[r²SCAN+rVV10] Zr12P13Se11 (Pmm2): heat of formation = -1.3 eV per atom
[r²SCAN] Rb26Si6O25 (P-3): net magnetic moment μ = 0.0 μB per atom
[r²SCAN] MgCa2H6 (Fm-3m): net magnetic moment μ = 0.0 μB per atom
[r²SCAN] Hf4In2N3 (R3m): V/N = 15 Å³ per atom
[Quantum ESPRESSO (PBE, charged gate)] F/Si3/CN under 2% tensile strain at a hole density of 2×10¹³ cm⁻²: Stark shift of the band gap = 9 meV, gate bias = -3.80 V, capacitance equivalent thickness = 1.77 nm
[r²SCAN+rVV10] AgYTe2 (P-42_1m): heat of formation = -1.1 eV per atom
[optB88-vdW] Al2SeS (R3m): energy barrier for interlayer sliding = 1.09 meV/Å^2, interlayer slip barrier (harder-to-shear interface if there are two) = 1.09 meV/Å^2
[r²SCAN+rVV10] GdSeBr (Pmmn): exfoliation energy = 13.8 meV/Å^2
[HSE06] TlLiF4 (I4_1/a): computed bandgap = 4.8 eV
[r²SCAN] NiNdSb (P4/nmm): heat of formation = -0.9 eV per atom
[r²SCAN+rVV10, averaged at 300 K] BiCaO2Cl (P2_1/m): ⟨mh*⟩ = 1.93 m_0
[r²SCAN+U] hexagonal CoO, neutral vacant O site (Va_O): change in net magnetic moment per vacancy = 0.00 μ_B
[r²SCAN] NO6Cl (C2/c): ρ = 2.26 g cm⁻³, decomposition energy ΔEd (compound minus competing phases) = 135 meV/atom, cohesion energy = 2.85 eV per atom [experiment: density = 2.22 g/cm³ (solid, given as specific gravity)]
[r²SCAN] Ga3Ni2Ba (0 1 0) (Cmcm), no spin: surface formation energy = 0.9 J m-2
[r²SCAN] Al2Ir2La (1 0 3) (P4/nmm): work function Φ = 3.9 eV
[HSE06] Be3Te2I2 (I-42d): computed smallest direct band-gap energy Eg,dir = 3.41 eV
[r²SCAN] Nb3V2GeSi2 (Cmcm): ρ = 7.08 g cm⁻³, decomposition energy ΔEd (compound minus competing phases) = 16 meV/atom, cohesion energy = 5.87 eV per atom, Fermi-level density of states = 0.57 per eV per atom
[r²SCAN+U] SnFeLiO4 (Imma): largest local moment = 4.03 μ_B, magnetization = 0.00 T, FM stabilisation energy against the most favourable competing order = -8 meV per magnetic atom
[r²SCAN] cubic K2SiF6 (Fm-3m): computed bandgap = 8.6 eV [experiment: optical gap = 9.6 eV (powder, 7.3 K, exciton peak in synchrotron VUV luminescence excitation spectrum)]
[r²SCAN] Ta6CN2 (P-31m), (10-10) surface: work function Φ = 3.9 eV
[PBE] InNi5CsSe2 (0 0 1) (P4/mmm), another cut, no spin: surface formation energy = 0.5 J m-2
[r²SCAN] Ga in Si(001) at +0.5% strain under Al at Δμ = −0.4 eV: γ = 1.41 J m-2, critical Δμ for surface clearing = -0.458 eV, distance to the nearest boundary in the phase diagram = 0.058 eV, segregation energy E_seg = -1.35 eV
[r²SCAN] Gd2CH2 (P-3m1): V/N = 15 Å³ per atom
[r²SCAN] AgNi8Ca3 (R-3m) (remark: the magnetic order is undecided): net magnetic moment μ = 0.2 μB per atom
[r²SCAN+rVV10] PtB (P6_3/mmc): V/N = 11 Å³ per atom [experiment: volume = 9.91 Å³/atom (diffraction)]
[HSE06] rosiaite-type SrSb2O6: computed smallest direct band-gap energy Eg,dir = 5.06 eV
[r²SCAN+rVV10] KBCl4 (I-42m): computed bandgap = 6.1 eV
[r²SCAN+rVV10] CaPb(OH)4 (P2/m), (100) surface: ionization energy = 3.8 eV
[r²SCAN+rVV10] KCaI3 (Cmcm): heat of formation = -1.8 eV per atom
[r²SCAN] IrHf2 (I4/mcm): net magnetic moment μ = 0.0 μB per atom
[r²SCAN] KMoO6P (Fddd): computed bandgap = 3.2 eV
[a learned potential, on a structure that the potential relaxed and DFT didn't] ZnPtBa (P4/nmm): equilibrium volume V0 from ML force field relaxation only (no DFT relaxation) = 24.44 Å³ per atom, E_f (MLIP energy and geometry, not DFT-relaxed) = -0.607 eV per atom, machine-learned force field energy above the hull of competing phases (MLFF-optimised geometry, not optimised by DFT) = 23 meV/atom